## CdPb5Se3Te3 [P3m1, No. 156], -4.5% biaxial strain in the (11-20) plane
GGA-PBEsol results
remark: doubtful: two programs disagree under PBEsol
energy relative to the unstrained structure: 34.35 meV per atom

## TiVWCo9 [R3m], -2.4% biaxial strain in the (11-20) plane
r²SCAN results
mean density of states in a window of roughly ±0.4 eV centred on EF: 0.878 states/eV per atom
direction-averaged in-plane stress σip (positive for tension): -13.60 GPa

## Ni3Au2CuSn2 [Pm], +1.2% uniaxial strain along [100]
HSE results
calculated VBM–CBM gap: 0.00 eV

## Hf3Zr2C4N [R3m]
GGA-PBEsol results
ρ_calc: 10.55 g cm⁻³
mean NN distance: 2.284 Å
length of lattice vector a: 3.265 Å
unit-cell parameter c: 39.90 Å
mean bond length between the Zr site and its 6 nearest neighbours: 2.317 Å

## nickel iron gallium nitride (Ni2FeGaN) [P4/mmm, No. 123]
DFT-LDA results
net magnetic moment μ: 0.37 μB/atom

## α-Pt3Nb
r²SCAN results
length of lattice vector a: 4.591 Å
b lattice parameter: 5.572 Å
unit-cell parameter c: 4.898 Å
ρ_calc: 17.98 g cm⁻³
mean NN distance: 2.780 Å
shortest Pt–neighbor distance in the first coordination shell: 2.774 Å
measured: a = 4.564, b = 5.534 Å (cell quoted from ICSD 645212, on the paper's own axes)

## niobium vanadium indium carbide (NbVInC) [P-3m1, No. 164]
r2SCAN+SOC results
mean density of states in a window of roughly ±0.2 eV centred on EF: 0.594 states/eV per atom

## magnesium cadmium mercury sulfide (MgCdHg4S6) [Cm, No. 8], +0.8% uniaxial strain along [100]
GGA-PBEsol results
electron effective mass m*: 0.05 m₀

## CoNi3Ge2Si2 [Pm]
MACE-MPA-0 (machine-learned potential) results
mean atomic volume: 12.7 Å3/atom

## R-Nb2O5 [C2/m]
HSE results
mean atomic volume: 13.9 Å3/atom
measured: volume = 14.64 Å³/atom (diffraction)

## Nb7C2N5 [Immm, No. 71], Immm order with 29% unlike pairs
r²SCAN results
mean atomic volume: 10.9 Å3/atom

## Co-Pt-Ni compound Co2Pt3Ni2 [I4mm, No. 107]
GGA-PBEsol results
wavenumber of the lowest-lying optical phonon at the Brillouin zone centre (negative if imaginary): 65.78 cm^-1